Calculated properties

Ti3Pt [Pm-3n] by EAM (force field) → atomic volume 17 Å³ per atom [observed: volume = 15.91 Å³/atom (diffraction)]
MgAu3B [Pm-3m] by vdW-DF3-opt1 (remark: without LO-TO splitting) → ω_max(Γ) 461 cm^-1
Cu5In [C2/m], +3% biaxial strain in the (001) plane, other dimensions held by r2SCAN+SOC → calculated band gap E_g 0.0 eV
Ga2Al2NP3 [C2] by AFQMC → cohesive energy 4.202 eV atom⁻¹
CaMgZn [I4mm] by HSE12s (remark: doubtful: it relaxed to a cell whose proportions differ from the given one's by over 8%) → atomic volume 25 Å³ per atom
Li3H2F [Immm] by DFT-PBEsol → compression modulus 46 GPa
V4MoAl [P4/mmm], at a pressure of 6 GPa by DFT-HSE06 → calculated band gap E_g 0.0 eV
Li4SrP2 [R-3m] by PET-OMAD-S (machine-learned potential) → atomic volume 17 Å³ per atom
rock-salt ScN [Fm-3m], +3% biaxial strain in the (110) plane, other dimensions held by DFT-HSE06 → calculated band gap E_g 0.9 eV [observed: unstrained ScN (Fm-3m): band gap = 0.9 eV]
Mg3Pd6Ag2Au [C2/m], (001)-plane biaxial strain: +1.6%, cell clamped out of plane by SevenNet-l3i5 (machine-learned potential) → lowest ω_opt(Γ) (< 0 if imaginary) 56.24 cm^-1
Mg2ZnI6 [C2/m] by rVV10 → calculated band gap E_g 2.0 eV
RuTiAl [I4mm], +2.25% shear deformation between [110] and [001] by TM → total magnetic moment per atom 0.3 Bohr magnetons per atom